First-principles data

## carbon dioxide (Fd-3m)
MACE-MPA-0+D3(BJ) (machine-learned potential) results
VRH shear modulus G: 155.8 GPa
aggregate Young's modulus Y (VRH): 397.8 GPa
elastic constant C11: 424.6 GPa
elastic constant C12: 232.4 GPa
elastic constant C44: 215.5 GPa
experiment: CO2 (solid, Pa-3): Young's modulus 13.12 GPa (80 K)

## Al3As2Sb (P3m1), cell parameters taken from Al3P2Sb
PET-MAD-S 1.6 (machine-learned potential) results
VRH shear modulus G: 34.50 GPa
aggregate Young's modulus Y (VRH): 90.72 GPa
elastic constant C11: 132.6 GPa
elastic constant C12: 59.10 GPa
elastic constant C13: 50.20 GPa
elastic constant C33: 151.6 GPa

## α-SnO (P4/nmm), +2% biaxial strain in the (001) plane, other dimensions held
rVV10 results
lowest Γ-point phonon frequency excluding acoustic modes (imaginary reported as negative): 101.9 1/cm

## zinc blende aluminum nitride
SCAN results
computed direct band gap: 4.905 eV
experiment: AlN (F-43m): smallest direct gap 5.93 eV (film, spectroscopic ellipsometry)